PBE run on Mn2TiSnO6 [R3] finished: hole mass (harmonic mean over directions) = 2.580 m_e, largest spin moment on one atom = 4.354 μB
PBEsol run on BaSrHf2O6 [Imm2], strained +2.25% in shear between [100] and [010] (remark: doubtful) finished: hole mass (harmonic mean over directions) = 2.455 m_e
PBE run on MgCdHgSe3 [P3m1] finished: hole mass (harmonic mean over directions) = 0.113 m_e
r2SCAN run on Tl6ClBr5 [C2/m] (remark: doubtful) finished: hole mass (harmonic mean over directions) = 0.418 m_e
mBJ run on LiCrO2 [C2/m] finished: hole mass (harmonic mean over directions) = 2.754 m_e, largest spin moment on one atom = 2.714 μB [experiment: LiCrO2 (R-3m): ordered moment 2.68 μB (for Cr, give or take 0.13)]
PBEsol run on SnSi6C7 [R3m], [0001] axis strained uniaxially by -0.75% finished: hole mass (harmonic mean over directions) = 0.619 m_e, energy relative to the unstrained cell = 0.990 meV/atom, uniaxial stress, positive in tension = -3.736 GPa
vdW-DF-cx run on moschelite (HgI) finished: hole mass (harmonic mean over directions) = 0.558 m_e
r2SCAN run on γ-Si3N4 (remark: doubtful) finished: hole mass (harmonic mean over directions) = 0.772 m_e
PBEsol run on Ga4Al4P7As [P3m1], [0001] axis strained uniaxially by -1% finished: hole mass (harmonic mean over directions) = 0.280 m_e, energy relative to the unstrained cell = 1.094 meV/atom, uniaxial stress, positive in tension = -1.627 GPa
revPBE run on MgCd3Se4 [Amm2], [100] axis strained uniaxially by +1.5% finished: hole mass (harmonic mean over directions) = 0.282 m_e, energy relative to the unstrained cell = 0.857 meV/atom, uniaxial stress, positive in tension = 0.622 GPa
r2SCAN run on KLaHfZrO6 [I-4] finished: hole mass (harmonic mean over directions) = 1.331 m_e
r2SCAN run on SnGe4SeTe4 [Cm], +1% (010) biaxial strain finished: hole mass (harmonic mean over directions) = 0.207 m_e, energy relative to the unstrained cell = 1.034 meV/atom, mean in-plane stress, positive in tension = 0.654 GPa
PW91 run on LaScO3 [R-3c], using the LaLuO3 cell parameters finished: hole mass (harmonic mean over directions) = 0.871 m_e
PBEsol run on La2I3Br3 [P-6], -2% biaxial strain in the (11-20) plane finished: hole mass (harmonic mean over directions) = 0.648 m_e, energy relative to the unstrained cell = 4.578 meV/atom, mean in-plane stress, positive in tension = -1.063 GPa
r2SCAN run on Hf2ZrTiO8 [C222], +1.5% (001) biaxial strain (remark: doubtful) finished: hole mass (harmonic mean over directions) = 2.399 m_e
PBE run on Al3As2Sb [Imm2], +3.38% shear strain between [100] and [001] finished: hole mass (harmonic mean over directions) = 0.205 m_e, energy relative to the unstrained cell = 4.091 meV/atom, shear stress = 1.524 GPa
PBEsol run on MgLa2O4 [I4/mmm], +1.6% biaxial strain parallel to (001), zero out-of-plane strain (remark: doubtful) finished: hole mass (harmonic mean over directions) = 1.831 m_e
r2SCAN run on N-phase NaNbO3 (remark: doubtful) finished: hole mass (harmonic mean over directions) = 3.363 m_e
PBE run on MgCl2 [P42/mnm], +2% (001) biaxial strain finished: hole mass (harmonic mean over directions) = 1.681 m_e, energy relative to the unstrained cell = 2.678 meV/atom, mean in-plane stress, positive in tension = 0.942 GPa
PBEsol run on tetragonal rutile SnO2, strained +2.25% in shear between [100] and [001] finished: hole mass (harmonic mean over directions) = 1.378 m_e, energy relative to the unstrained cell = 1.724 meV/atom, shear stress = 2.001 GPa
PBE run on Hf2SnS3Se3, free-standing 2D crystal, biaxial in-plane strain ε = +1.5% finished: hole mass (harmonic mean over directions) = 0.252 m_e, energy relative to the unstrained cell = 4.433 meV/atom, mean in-plane stress, positive in tension = 1.169 N/m
PBE run on defect chalcopyrite HgGa2S4 [I-4], +2% uniaxial strain along [001] finished: hole mass (harmonic mean over directions) = 0.429 m_e, energy relative to the unstrained cell = 0.907 meV/atom, uniaxial stress, positive in tension = 0.662 GPa
PBE run on SnSSe, sheet finished: hole mass (harmonic mean over directions) = 0.366 m_e
rev-vdW-DF2 run on WMoS2Se2 [Pm] finished: hole mass (harmonic mean over directions) = 0.779 m_e
RPBE run on CdZn3Te4 [Cm], -0.75% (001) biaxial strain finished: hole mass (harmonic mean over directions) = 0.184 m_e, energy relative to the unstrained cell = 0.787 meV/atom, mean in-plane stress, positive in tension = -0.474 GPa
r2SCAN run on Sn3Si2 [Cm] finished: hole mass (harmonic mean over directions) = 0.073 m_e
rev-vdW-DF2 run on PbGeO2 [P4mm] finished: hole mass (harmonic mean over directions) = 1.267 m_e, shear modulus (Hill average) = 19.59 GPa, Young's modulus (Hill average) = 50.92 GPa, elastic constant C11 = 86.59 GPa, elastic constant C12 = 82.36 GPa
r²SCAN+D3(BJ) run on LaAuTi2O6 [P4/mmm] (remark: doubtful) finished: hole mass (harmonic mean over directions) = 1.350 m_e
PBEsol run on LiNbO2 [P63/mmc], -2% biaxial strain in the (11-20) plane finished: hole mass (harmonic mean over directions) = 0.607 m_e, energy relative to the unstrained cell = 9.687 meV/atom, mean in-plane stress, positive in tension = -8.011 GPa
PBEsol run on Ta3NbO10 [Pm], at 5 GPa finished: hole mass (harmonic mean over directions) = 2.008 m_e
vdW-DF2 run on In2GaAlP4 [R3m] finished: hole mass (harmonic mean over directions) = 0.191 m_e
LDA run on SnGe3Se3Te [Pm], [010] axis strained uniaxially by +1.5% finished: hole mass (harmonic mean over directions) = 0.306 m_e